First-principles data

Formula, Symmetry, Case, Functional, Remark, Result, experiment
Ta2CrB2, "P4/mbm, tetragonal", -, DFT-PBE, -, calculated E_g 0.0 eV, -
CdMnO2, "R-3m, rhombohedral", +1.2% (0001) biaxial strain, DFT-PBEsol, -, magnetization M 1.2 μ_B/atom, -
SiGe, "P6_3/mmc, hexagonal", -, GFN1-xTB (tight binding), -, compression modulus 104 GPa, -
HfTi7Si7Ge, "Pm, monoclinic", external pressure of 1.5 GPa, DFT-r2SCAN, -, atomic volume 15 A^3/atom, -
W2MoSnS8, "P-6m2, hexagonal", -, rev-vdW-DF2, -, DOS near E_F (about ±0.4 eV) 0.093 states/eV per atom, -
Ta5TiC6, "Cmmm, orthorhombic", +0.75% strain applied along the [100] axis, PET-MAD-S 1.6 (machine-learned potential), -, atomic volume 11 A^3/atom, -
W3HfO8, P2/m, -, PET-OMAD-S (machine-learned potential), without LO-TO splitting, highest Γ-point phonon frequency 723 1/cm, -
HfC, "P6_3mc, hexagonal", -1.5% (0001) biaxial strain, GW (G0W0 from PBE), -, calculated minimum direct band gap 1.149 eV, -
Ge2V2Te5, "P-3m1, trigonal", "P-3m1 ordering, 43% unlike pairs", rVV10, -, magnetization M 0.5 μ_B/atom, -
ε-FeSi-type NiSi, -, -, WC, -, DOS near E_F (about ±0.2 eV) 0.343 states/eV per atom, -
Ti2RuCu, "P2_1/m, monoclinic", -, DFT (LDA), without LO-TO splitting, highest Γ-point phonon frequency 308 1/cm, -
ZB InP, -, -0.75% strain applied along the [110] axis, PET-MAD-S 1.6 (machine-learned potential), -, atomic volume 26 A^3/atom, unstrained InP (F-43m): volume = 25.27 Å³/atom (diffraction)
GeSi3O8, C2, +2.4% biaxial strain in the (001) plane, DFT-PBEsol, -, CBM effective mass 0.61 m_0, -
NbSeTe, "P-6m2, hexagonal", -, DFT (LDA), -, DOS near E_F (about ±0.2 eV) 1.067 states/eV per atom, -
InAlSe3, "R-3c, rhombohedral", external pressure of 6 GPa, DFT-PBE, -, atomic volume 22 A^3/atom, -
CePdAs, "P6_3/mmc, hexagonal", -, PET-OMat-S (machine-learned potential), -, atomic volume 22 A^3/atom, -